Calculated properties

Task: estimate the the study of adsorption in BEEF-vdW (on RPBE's structures) result for the CrB-type TaB (111) surface.
Answer: σ<sub>BEEF</sub>-vdW(ΔE<sub>ads</sub>(O)) 0.18 eV

Q: What does r2SCAN+rVV10 give for AuOCl (space group R-3)?
A: The average volume per atom is 19.0 Å3/atom.
Experiment gives it a volume of 18.98 Å³/atom (diffraction).

Task: estimate the r2SCAN result for Ca3V4O13 (space group C2/c).
Answer: average volume per atom 14.3 Å3/atom

Q: What does HSE06 give for Cd<sub>2</sub>GeO<sub>4</sub> (space group R-3)?
A: The theoretical direct band gap is 2.90 eV and the theoretical E<sub>gap</sub> with SO coupling is 2.83 eV.
In experiments on Cd2GeO4 (Pnma), the optical gap is 3.15 eV (taken as an indirect transition, at an unstated temperature, from photoelectrolysis spectra).

Task: estimate the HSE06 with spin-orbit coupling where it matters, over all directions result for BaAu<sub>2</sub>O<sub>4</sub> (space group I4<sub>1</sub>/a).
Answer: effective mass of electrons 5.42 m₀

Q: What does the study of adsorption in HSE06 (starting from r2SCAN's structures) give for the scheelite-type HfGeO<sub>4</sub> (001) surface?
A: The energy of adsorption of CO from the Heyd–Scuseria–Ernzerhof (HSE06) functional is -0.22 eV.

Task: estimate the DD-RSH-CAM result for Ca<sub>2</sub>Al<sub>2</sub>O<sub>5</sub> (space group Ima2).
Answer: theoretical smallest vertical gap relative to the band gap E<sub>g</sub>, both from DD-RSH-CAM 0.00 eV

Task: estimate the r2SCAN result for the Fe<sub>3</sub>Co<sub>2</sub> (0001) surface (space group R-3m).
Answer: surface energy per unit area 2.62 J/m²

Task: estimate the r2SCAN result for MgBeTe<sub>2</sub> (space group I-42d).
Answer: energy cost of the most favourable interchange of two atoms of different species 0.34 eV

Q: What does r2SCAN, against HSE06's band edges give for an Ag<sub>i</sub> center in wolframite-type MgMoO<sub>4</sub>?
A: The defect donor level below the conduction band edge is 1.27 eV and the ionization energy of the deepest defect level, measured from the nearer band edge is 1.89 eV.

Q: What does r2SCAN give for Co<sub>3</sub>Sn<sub>2</sub>S<sub>2</sub> (space group R-3m) (remark: the magnetic order is undecided)?
A: The net spin moment is 0.14 Bohr magnetons per atom.
Measurements on it find a saturation moment per atom of 0.1286 μB (single crystal, 2 K, SQUID magnetometry).

Task: estimate the r2SCAN result for body-centered cubic SF<sub>6</sub>.
Answer: D<sub>calc</sub> 2.39 g/cc and cohesive energy 3.09 eV/atom
In experiments on SF6 (phase not stated), the density is 2.863 g/cm³ (77.95 K).

Task: estimate the GW (G0W0 from r2SCAN) result for Li<sub>2</sub>TiSiO<sub>5</sub> (space group P4/nmm).
Answer: theoretical E<sub>gap</sub> 6.45 eV

Q: What does r2SCAN0 give for Mg15TiSi8O32 (space group R-3m)?
A: The formation energy from the elements is -3.07 eV/atom.

Q: What does HSE06 give for InGeSe (space group R-3m)?
A: The theoretical E<sub>gap</sub> is 0.75 eV.

Task: estimate the r2SCAN result for the (117) surface of TcFe8 (space group Fmmm).
Answer: E<sub>vac</sub> − E<sub>F</sub> 4.67 eV

Task: estimate the the RPA on formation and cohesion (on r2SCAN's orbitals) result for eta-Mn3N2 (space group I4/mmm) (remark: from α-Mn).
Answer: compound formation energy from RPA total energies -0.46 eV/atom
Experimentally, it has a formation enthalpy of -194 kJ/mol (give or take 0.016, for the composition Mn₃N₁.₉₅, by oxide melt solution calorimetry).

Q: What does r2SCAN give for Sr<sub>9</sub>Sn<sub>3</sub>O<sub>2</sub> (space group P-3m1)?
A: The D<sub>calc</sub> is 4.57 g/cc, the signed distance to the hull of all other phases (positive above) is 49 meV per atom and the cohesive energy is 3.58 eV/atom.

Q: What does optB86b-vdW give for AgTe<sub>5</sub> (space group Cmcm)?
A: The formation energy from the elements is 0.00 eV/atom.

Q: What does r2SCAN give for Ba8Rh7SbF40 (space group P-1)?
A: The compression modulus is 54 GPa.

Task: estimate the r2SCAN+U, at the ground state's structure result for Y(SeO<sub>3</sub>)F (space group P2<sub>1</sub>/c).
Answer: estimated energy of the trivalent cerium 5d state below the bottom of the conduction band 0.34 eV

Task: estimate the r2SCAN result for BaAg<sub>3</sub>Te<sub>3</sub> (space group P6<sub>3</sub>/m).
Answer: D<sub>calc</sub> 5.82 g/cc, signed distance to the hull of all other phases (positive above) 75 meV per atom, cohesive energy 3.11 eV/atom and total DOS at the Fermi energy 0.54 per eV per atom

Q: What does r2SCAN give for FeCo<sub>4</sub>Ga<sub>5</sub> (space group P4/mmm)?
A: The D<sub>calc</sub> is 8.93 g/cc, the signed distance to the hull of all other phases (positive above) is 76 meV per atom, the cohesive energy is 3.92 eV/atom and the total DOS at the Fermi energy is 0.25 per eV per atom.

Q: What does r2SCAN+U give for Zn<sub>7</sub>Fe<sub>4</sub>Sn(PO<sub>4</sub>)<sub>8</sub> (space group P1)?
A: The formation energy from the elements is -2.15 eV/atom.